First-principles data

PBEsol gives ZnWO3 (R-3c, No. 167) a lattice constant a of 5.417 Å, a lattice constant c of 12.40 Å, a density of 9.399 g/cm³, a mean distance to the nearest neighbour of 1.999 Å, a shortest distance from Zn to its first shell of neighbours of 1.998 Å and a longest distance from Zn to its first shell of neighbours of 1.998 Å.
PBE gives tetragonal perovskite PbTiO3 (-1.5% uniaxial strain along [110]) a lattice constant a of 3.812 Å, a lattice constant c of 4.836 Å, a density of 7.162 g/cm³, a mean distance to the nearest neighbour of 1.990 Å, a shortest distance from Ti to its first shell of neighbours of 1.750 Å and a longest distance from Ti to its first shell of neighbours of 1.750 Å. In the lab, unstrained PbTiO3 (P4mm) shows a density of 7.96 g/cm³. In the lab, unstrained PbTiO3 (tetragonal perovskite (E2_1), P4mm) shows a = 3.9, c = 4.14 Å.
PBEsol predicts that Mo9PtNiCu (P4mm, No. 99) (+1.6% biaxial strain in the (001) plane) has a lattice constant a of 3.937 Å, a lattice constant c of 11.31 Å, a density of 11.19 g/cm³, a mean distance to the nearest neighbour of 2.707 Å, a shortest distance from Cu to its first shell of neighbours of 2.706 Å and a longest distance from Cu to its first shell of neighbours of 2.784 Å.
r2SCAN gives Zr2AlC MAX phase (P6_3/mmc, No. 194) (-3% biaxial strain in the (0001) plane) a lattice constant a of 3.219 Å, a lattice constant c of 14.84 Å, a density of 5.522 g/cm³, a mean distance to the nearest neighbour of 2.460 Å, a shortest distance from Zr to its first shell of neighbours of 2.263 Å and a longest distance from Zr to its first shell of neighbours of 2.263 Å. When unstrained Zr2AlC (P63/mmc) is measured, a = 3.32, c = 14.56 Å and the density is 5.3 g/cm³ (theoretical density from lattice parameters).
PBEsol predicts that rutile WO2 (at 2.5 GPa) has a lattice constant a of 4.955 Å, a lattice constant c of 2.668 Å, a density of 10.94 g/cm³, a mean distance to the nearest neighbour of 1.962 Å and a mean distance from the W site to its 6 nearest neighbours of 2.013 Å. Measurements on WO2 (P21/c) at ambient pressure find a density of 10.8 g/cm³.
PBEsol gives NaAgGa2S4 (C2/m, No. 12) (at 1 GPa) a lattice constant a of 14.25 Å, a lattice constant b of 3.538 Å, a lattice constant c of 6.101 Å, a density of 4.705 g/cm³ and a mean distance to the nearest neighbour of 2.518 Å.
PBE predicts that wurtzite AlN (P6_3mc, No. 186) (-1% uniaxial strain along [0001]) has a lattice constant a of 3.135 Å, a lattice constant c of 4.966 Å, a density of 3.220 g/cm³, a mean distance to the nearest neighbour of 1.900 Å, a shortest distance from Al to its first shell of neighbours of 1.900 Å and a longest distance from Al to its first shell of neighbours of 1.906 Å. When unstrained AlN (P63mc) is measured, the density is 3.3 g/cm³ (ceramic, AlN > 97%). When unstrained AlN (wurtzite, P63mc) is measured, a = 3.112 Å (300 K).
PBE gives TaNb3C2N2 (R-3m, No. 166) (+0.8% biaxial strain in the (0001) plane) a lattice constant a of 3.174 Å, a lattice constant c of 30.59 Å, a density of 9.550 g/cm³, a mean distance to the nearest neighbour of 2.224 Å, a shortest distance from N to its first shell of neighbours of 2.213 Å and a longest distance from N to its first shell of neighbours of 2.250 Å.
PBE+U predicts that Sr2CuFe2O5 (Immm, No. 71) has a lattice constant a of 3.400 Å, a lattice constant b of 4.246 Å and a lattice constant c of 18.50 Å.
PBE predicts that BaTiO3 (C2221) has a lattice constant a of 5.852 Å, a lattice constant b of 10.01 Å, a lattice constant c of 14.14 Å, a density of 5.610 g/cm³, a mean distance to the nearest neighbour of 2.086 Å and a shortest distance from Ti to another atom of 1.856 Å. As measured, BaTiO3 (phase II) has a density of 6.02 g/cm³ (calculated density, as from X-ray cell).
PBE gives TiSiC2 (Cm) a lattice constant a of 36.86 Å, a lattice constant b of 3.209 Å, a lattice constant c of 5.607 Å, a density of 3.507 g/cm³, a mean distance to the nearest neighbour of 1.931 Å and a β of the conventional cell of 92.62 °.
PBEsol gives Mg2Sn2STe3 (Pmmm, No. 47) (+3% biaxial strain in the (001) plane) a lattice constant a of 4.312 Å, a lattice constant b of 6.262 Å, a lattice constant c of 8.235 Å, a density of 5.234 g/cm³, a mean distance to the nearest neighbour of 2.943 Å and a shortest distance from S to its first shell of neighbours of 2.853 Å.
r2SCAN predicts that HfTiMo2Si8 (Pm, No. 6) (+1.6% biaxial strain in the (100) plane) has a lattice constant a of 7.000 Å, a lattice constant b of 3.585 Å, a lattice constant c of 7.398 Å, a density of 5.932 g/cm³, a mean distance to the nearest neighbour of 2.502 Å and a shortest distance from Ti to its first shell of neighbours of 2.593 Å.
PBEsol gives NbSiC2 (P3m1) (+0.75% uniaxial strain along [1-100]) a lattice constant a of 3.213 Å, a lattice constant c of 10.92 Å, a density of 4.958 g/cm³, a mean distance to the nearest neighbour of 1.963 Å, a shortest distance from Nb to its first shell of neighbours of 2.015 Å and a longest distance from Nb to its first shell of neighbours of 2.169 Å.
PBEsol predicts that cubic Laves phase SrRh2 has a lattice constant a of 7.627 Å, a density of 8.787 g/cm³ and a mean distance to the nearest neighbour of 2.852 Å. Measurements on SrRh2 (Fd-3m) find a = 7.706 Å (C15) and a density of 8.605 g/cm³ (Cu2Mg type (C15)).
r2SCAN predicts that La2ScAlO6 (P-6m2, No. 187) has a lattice constant a of 3.742 Å, a lattice constant c of 11.81 Å, a density of 5.166 g/cm³ and a mean distance to the nearest neighbour of 2.050 Å.
r2SCAN gives an atomically thin sheet of Hf2TeSeS2 a lattice constant a of 6.495 Å, a lattice constant b of 11.29 Å, a mean distance to the nearest neighbour of 2.613 Å, a height between the outermost atoms of 3.765 Å, a shortest distance from Se to its first shell of neighbours of 2.656 Å and a longest distance from Se to its first shell of neighbours of 2.681 Å.
PBEsol gives InGaAl2Sb4 (Pm, No. 6) (-1% uniaxial strain along [001]) a lattice constant a of 7.631 Å, a lattice constant b of 4.433 Å, a lattice constant c of 7.571 Å, a density of 4.977 g/cm³, a mean distance to the nearest neighbour of 2.672 Å and a shortest distance from Al to its first shell of neighbours of 2.655 Å.
PBE gives In3GaAlSb5 (P1, No. 1) (Cm order with 42% unlike pairs) a lattice constant a of 4.565 Å, a lattice constant b of 7.935 Å, a lattice constant c of 10.24 Å, a density of 5.149 g/cm³ and a mean distance to the nearest neighbour of 2.749 Å.
PBEsol predicts that Ta7Fe6 (R-3m, No. 166) (+1.6% biaxial strain in the (0001) plane) has a lattice constant a of 4.969 Å, a lattice constant c of 26.13 Å, a density of 14.28 g/cm³, a mean distance to the nearest neighbour of 2.542 Å, a shortest distance from Ta to its first shell of neighbours of 2.514 Å and a longest distance from Ta to its first shell of neighbours of 3.153 Å.
PBEsol gives Zn2HfSnO6 (R3, No. 146) (+2% biaxial strain in the (0001) plane) a lattice constant a of 5.384 Å, a lattice constant c of 13.94 Å, a density of 7.461 g/cm³, a mean distance to the nearest neighbour of 2.009 Å, a shortest distance from Sn to its first shell of neighbours of 2.074 Å and a longest distance from Sn to its first shell of neighbours of 2.101 Å.
PBEsol predicts that In3AlO6 (R3, No. 146) (+0.8% biaxial strain in the (0001) plane) has a lattice constant a of 5.380 Å, a lattice constant c of 13.96 Å, a density of 6.653 g/cm³, a mean distance to the nearest neighbour of 2.004 Å, a shortest distance from In to its first shell of neighbours of 2.117 Å and a longest distance from In to its first shell of neighbours of 2.281 Å.
PBE gives NaAlSi (P4/nmm, No. 129) (+0.5% biaxial strain in the (110) plane) a lattice constant a of 4.136 Å, a lattice constant c of 7.385 Å, a density of 2.052 g/cm³, a mean distance to the nearest neighbour of 2.761 Å, a shortest distance from Si to its first shell of neighbours of 2.577 Å and a longest distance from Si to its first shell of neighbours of 2.577 Å. Measurements on unstrained NaAlSi (P4/nmm) find a = 4.135, c = 7.379 Å (diffraction).
PBE predicts that Na2PtC2 (P-3m1, No. 164) has a lattice constant a of 4.564 Å, a lattice constant c of 5.209 Å, a density of 4.685 g/cm³ and a mean distance to the nearest neighbour of 1.981 Å. Measurements on it find a = 4.503, c = 5.205 Å (powder).